Within MACE-MPA-0 (machine-learned potential), Hf4Zr2CN5 (space group #8) is found to have a G_VRH of 151.0 GPa, an isotropic Young's modulus in the Voigt–Reuss–Hill (VRH) scheme of 381.4 GPa, a Poisson's ratio (Voigt–Reuss–Hill average) of 0.263, a longitudinal sound velocity v_l (polycrystalline) of 6.431 km/s, a transverse wave speed c_T in a polycrystalline solid of 3.649 km/s and a θ_D^el of 528.5 K. Within PET-MAD-S 1.6 (machine-learned potential), Si3C2Ge (space group Cm) is found to have a G_VRH of 93.19 GPa, an isotropic Young's modulus in the Voigt–Reuss–Hill (VRH) scheme of 232.7 GPa, a Poisson's ratio (Voigt–Reuss–Hill average) of 0.249, a theoretical Vickers hardness (H_v, empirical model) of 14.07 GPa, a longitudinal sound velocity v_l (polycrystalline) of 8.562 km/s and a transverse wave speed c_T in a polycrystalline solid of 4.953 km/s. Mn2PI (space group P3m1) was studied in PET-OMat-S (machine-learned potential) (remark: not the ground state; doubtful: it relaxed to a cell whose proportions differ from the given one's by over 8%), where its G_VRH equals 4.40 GPa, its isotropic Young's modulus in the Voigt–Reuss–Hill (VRH) scheme equals 12.20 GPa, its elastic constant C11 equals 29.21 GPa, its elastic constant C12 equals 14.66 GPa, its elastic constant C13 equals 7.78 GPa and its elastic constant C33 equals 43.14 GPa. Within DFT (LDA), SnS (space group #62) is found to have a G_VRH of 26.35 GPa, an isotropic Young's modulus in the Voigt–Reuss–Hill (VRH) scheme of 65.54 GPa, a Poisson's ratio (Voigt–Reuss–Hill average) of 0.244, a longitudinal sound velocity v_l (polycrystalline) of 3.783 km/s and a transverse wave speed c_T in a polycrystalline solid of 2.202 km/s. Experimentally, it has a shear modulus of 14.5 GPa (ultrasonic pulse echo), a Young's modulus of 39.6 GPa (ultrasonic pulse echo), a Poisson's ratio of 0.37 (ultrasonic pulse echo), a longitudinal speed of sound of 3715 m/s (ultrasonic pulse echo) and a transverse speed of sound of 1701 m/s (ultrasonic pulse echo). Within MACE-MPA-0 (machine-learned potential), In3Ag5O4 (space group #12) is found to have a G_VRH of 6.58 GPa, an isotropic Young's modulus in the Voigt–Reuss–Hill (VRH) scheme of 18.48 GPa, a Poisson's ratio (Voigt–Reuss–Hill average) of 0.405, a longitudinal sound velocity v_l (polycrystalline) of 2.498 km/s, a transverse wave speed c_T in a polycrystalline solid of 0.998 km/s and a θ_D^el of 124.3 K. ZrPdPb2 (space group #129) was studied in PET-MAD-S 1.6 (machine-learned potential), where its G_VRH equals 24.32 GPa, its isotropic Young's modulus in the Voigt–Reuss–Hill (VRH) scheme equals 65.47 GPa, its elastic constant C11 equals 96.39 GPa, its elastic constant C12 equals 53.61 GPa, its elastic constant C13 equals 55.94 GPa and its elastic constant C33 equals 116.4 GPa. Within SevenNet-l3i5 (machine-learned potential), NbN (space group Fm-3m) (on the lattice of ZrN) is found to have a G_VRH of 47.02 GPa, an isotropic Young's modulus in the Voigt–Reuss–Hill (VRH) scheme of 131.6 GPa, an elastic constant C11 of 354.1 GPa, an elastic constant C12 of 147.8 GPa, an elastic constant C44 of 26.04 GPa and a Poisson's ratio (Voigt–Reuss–Hill average) of 0.399. When unstrained NbN (Fm-3m) is measured, the shear modulus is 165 GPa (Voigt average of elastic constants measured by neutron scattering), the Young's modulus is 400 GPa (sound velocity), the C11 is 608 GPa (295 K, neutron scattering), the C12 is 134 GPa (295 K, neutron scattering), the C44 is 117 GPa (295 K, neutron scattering) and the Poisson's ratio is 0.26 (sound velocity). LaPd3Se4 (space group #223) was studied in DFT-PBE (remark: doubtful), where its G_VRH equals 24.86 GPa, its isotropic Young's modulus in the Voigt–Reuss–Hill (VRH) scheme equals 67.93 GPa, its elastic constant C11 equals 120.8 GPa, its elastic constant C12 equals 66.80 GPa, its elastic constant C44 equals 23.52 GPa and its Poisson's ratio (Voigt–Reuss–Hill average) equals 0.366. Within MACE-MPA-0 (machine-learned potential), Ta2Nb3C2N3 (space group #38) is found to have a G_VRH of 129.1 GPa, an isotropic Young's modulus in the Voigt–Reuss–Hill (VRH) scheme of 342.9 GPa, a Poisson's ratio (Voigt–Reuss–Hill average) of 0.328, a longitudinal sound velocity v_l (polycrystalline) of 6.951 km/s, a transverse wave speed c_T in a polycrystalline solid of 3.516 km/s and a θ_D^el of 523.9 K. CoNiCu (space group Imm2) was studied in SevenNet-l3i5 (machine-learned potential), where its G_VRH equals 85.41 GPa, its isotropic Young's modulus in the Voigt–Reuss–Hill (VRH) scheme equals 226.9 GPa, its Poisson's ratio (Voigt–Reuss–Hill average) equals 0.329, its longitudinal sound velocity v_l (polycrystalline) equals 6.038 km/s, its transverse wave speed c_T in a polycrystalline solid equals 3.052 km/s and its θ_D^el equals 458.9 K. Ta2CuAl (space group Pmmm) was studied in PET-OMat-S (machine-learned potential), where its G_VRH equals 54.70 GPa, its isotropic Young's modulus in the Voigt–Reuss–Hill (VRH) scheme equals 147.6 GPa, its Poisson's ratio (Voigt–Reuss–Hill average) equals 0.349, its longitudinal sound velocity v_l (polycrystalline) equals 4.474 km/s, its transverse wave speed c_T in a polycrystalline solid equals 2.154 km/s and its θ_D^el equals 286.5 K. H12CrP4Cl2I (space group C2/m) was studied in PET-OMat-S (machine-learned potential), where its G_VRH equals 2.12 GPa, its isotropic Young's modulus in the Voigt–Reuss–Hill (VRH) scheme equals 5.59 GPa, its Poisson's ratio (Voigt–Reuss–Hill average) equals 0.317, its longitudinal sound velocity v_l (polycrystalline) equals 2.217 km/s, its transverse wave speed c_T in a polycrystalline solid equals 1.149 km/s and its θ_D^el equals 141.2 K. Within revPBE+D3(BJ), InAlPBi (space group Pmm2) (remark: doubtful) is found to have a G_VRH of 14.58 GPa, an isotropic Young's modulus in the Voigt–Reuss–Hill (VRH) scheme of 40.18 GPa, a Poisson's ratio (Voigt–Reuss–Hill average) of 0.378, a longitudinal sound velocity v_l (polycrystalline) of 3.615 km/s, a transverse wave speed c_T in a polycrystalline solid of 1.602 km/s and a θ_D^el of 177.5 K. Within GFN1-xTB (tight binding), Al5NP3As (space group #8) is found to have a G_VRH of 35.85 GPa and an isotropic Young's modulus in the Voigt–Reuss–Hill (VRH) scheme of 92.04 GPa. Within Stillinger-Weber (force field), ordered HgS0.25Se0.5Te0.25 (space group #156) is found to have a G_VRH of 17.26 GPa, an isotropic Young's modulus in the Voigt–Reuss–Hill (VRH) scheme of 46.52 GPa, an elastic constant C11 of 72.62 GPa, an elastic constant C12 of 40.02 GPa, an elastic constant C13 of 37.75 GPa and an elastic constant C33 of 82.34 GPa. Pb3BPO3 (space group P63/mmc) was studied in r2SCAN+rVV10, where its G_VRH equals 26.19 GPa, its isotropic Young's modulus in the Voigt–Reuss–Hill (VRH) scheme equals 68.15 GPa, its elastic constant C11 equals 143.3 GPa, its elastic constant C12 equals 66.64 GPa, its elastic constant C13 equals 30.82 GPa and its elastic constant C33 equals 53.11 GPa. Ru2NiCu (space group #166) was studied in PET-OMat-S (machine-learned potential), where its G_VRH equals 103.6 GPa, its isotropic Young's modulus in the Voigt–Reuss–Hill (VRH) scheme equals 268.4 GPa, its elastic constant C11 equals 392.4 GPa, its elastic constant C12 equals 156.1 GPa, its elastic constant C13 equals 126.5 GPa and its elastic constant C33 equals 368.2 GPa. Within rev-vdW-DF2, HfSSe (space group #156) is found to have a G_VRH of 25.79 GPa, an isotropic Young's modulus in the Voigt–Reuss–Hill (VRH) scheme of 62.59 GPa, an elastic constant C11 of 130.3 GPa, an elastic constant C12 of 25.51 GPa and an elastic constant C13 of 8.61 GPa. Within DFT-PBEsol, zinc blende Si0.5Ge0.5 is found to have a G_VRH of 56.28 GPa, an isotropic Young's modulus in the Voigt–Reuss–Hill (VRH) scheme of 137.3 GPa, an elastic constant C11 of 137.7 GPa, an elastic constant C12 of 53.59 GPa and an elastic constant C44 of 68.40 GPa. Within MACE-MPA-0 (machine-learned potential), TaTiC (space group #164) is found to have a G_VRH of 71.36 GPa, an isotropic Young's modulus in the Voigt–Reuss–Hill (VRH) scheme of 190.4 GPa, an elastic constant C11 of 377.5 GPa, an elastic constant C12 of 117.0 GPa, an elastic constant C13 of 97.26 GPa and an elastic constant C33 of 349.6 GPa. LaAg3Si2 (space group P6/mmm) was studied in MACE-MPA-0 (machine-learned potential), where its G_VRH equals 17.82 GPa, its isotropic Young's modulus in the Voigt–Reuss–Hill (VRH) scheme equals 49.90 GPa, its elastic constant C11 equals 95.99 GPa, its elastic constant C12 equals 82.74 GPa, its elastic constant C13 equals 64.04 GPa and its elastic constant C33 equals 139.6 GPa. β-HgS (space group #216) was studied in DFT (LDA), where its G_VRH equals 15.95 GPa, its isotropic Young's modulus in the Voigt–Reuss–Hill (VRH) scheme equals 44.33 GPa, its elastic constant C11 equals 77.72 GPa, its elastic constant C12 equals 61.45 GPa, its elastic constant C44 equals 24.98 GPa and its Poisson's ratio (Voigt–Reuss–Hill average) equals 0.390. Experimentally, HgS (F-43m) has a C11 of 81.3 GPa (β, 300 K), a C12 of 62.2 GPa (cubic) and a C44 of 26.4 GPa (cubic). Within MACE-MPA-0 (machine-learned potential), ordered Cd0.5Zn0.5SnSb2 (space group #39) is found to have a G_VRH of 11.32 GPa, an isotropic Young's modulus in the Voigt–Reuss–Hill (VRH) scheme of 30.96 GPa, a highest Γ-point phonon frequency of the simulation cell of 175.8 cm^-1, a relative energy vs. I-4 ordering of 18.26 meV/atom, a Poisson's ratio (Voigt–Reuss–Hill average) of 0.368 and a longitudinal sound velocity v_l (polycrystalline) of 3.144 km/s. Within MACE-MPA-0 (machine-learned potential), Ba2TiO4 (space group #139) (keeping the Sr2TiO4 lattice) is found to have a G_VRH of 59.50 GPa, an isotropic Young's modulus in the Voigt–Reuss–Hill (VRH) scheme of 161.4 GPa, an elastic constant C11 of 291.7 GPa, an elastic constant C12 of 118.7 GPa, an elastic constant C13 of 129.6 GPa and an elastic constant C33 of 356.1 GPa. TiSiC2 (space group R3m) was studied in MACE-MPA-0 (machine-learned potential), where its G_VRH equals 59.36 GPa, its isotropic Young's modulus in the Voigt–Reuss–Hill (VRH) scheme equals 158.3 GPa, its elastic constant C11 equals 285.9 GPa, its elastic constant C12 equals 155.4 GPa, its elastic constant C13 equals 85.44 GPa and its elastic constant C33 equals 230.1 GPa. Within MACE-MPA-0 (machine-learned potential), BaPbGe2O6 (space group #123) is found to have a G_VRH of 88.34 GPa, an isotropic Young's modulus in the Voigt–Reuss–Hill (VRH) scheme of 223.1 GPa, an elastic constant C11 of 219.1 GPa, an elastic constant C12 of 123.7 GPa, an elastic constant C13 of 123.5 GPa and an elastic constant C33 of 231.7 GPa. wurtzite CdTe (optimized starting from the Cmc2_1 phase) was studied in PBEsol+D3(BJ), where its G_VRH equals 11.60 GPa, its isotropic Young's modulus in the Voigt–Reuss–Hill (VRH) scheme equals 32.13 GPa, its elastic constant C11 equals 62.59 GPa, its elastic constant C12 equals 41.95 GPa and its elastic constant C13 equals 33.90 GPa. Experiment gives CdTe (F-43m) a shear modulus of 14.2 GPa. Experiment gives CdTe (zincblende, F-43m) a Young's modulus of 37 GPa. Within DFT-PBEsol, BaSrHgAs2 (space group #156) is found to have a G_VRH of 18.19 GPa, an isotropic Young's modulus in the Voigt–Reuss–Hill (VRH) scheme of 47.69 GPa, an elastic constant C11 of 73.56 GPa, an elastic constant C12 of 37.27 GPa, an elastic constant C13 of 30.76 GPa and an elastic constant C33 of 47.34 GPa. Within PBE+D3(BJ), Sc2Se3 (space group #166) is found to have a G_VRH of 23.82 GPa, an isotropic Young's modulus in the Voigt–Reuss–Hill (VRH) scheme of 59.43 GPa, an elastic constant C11 of 102.4 GPa, an elastic constant C12 of 25.25 GPa and an elastic constant C13 of 15.55 GPa. Within Stillinger-Weber (force field), Zn4STe3 (space group Pmm2) is found to have a G_VRH of 27.87 GPa, an isotropic Young's modulus in the Voigt–Reuss–Hill (VRH) scheme of 74.19 GPa, a Poisson's ratio (Voigt–Reuss–Hill average) of 0.331, a longitudinal sound velocity v_l (polycrystalline) of 4.531 km/s, a transverse wave speed c_T in a polycrystalline solid of 2.278 km/s and a θ_D^el of 256.3 K. B1 InN was studied in SCAN, where its G_VRH equals 112.8 GPa, its isotropic Young's modulus in the Voigt–Reuss–Hill (VRH) scheme equals 284.2 GPa, its elastic constant C11 equals 310.6 GPa, its elastic constant C12 equals 140.7 GPa and its elastic constant C44 equals 136.3 GPa. Within EAM (force field), Ni2Cu3Al (space group #6) is found to have a G_VRH of 32.12 GPa and an isotropic Young's modulus in the Voigt–Reuss–Hill (VRH) scheme of 85.17 GPa.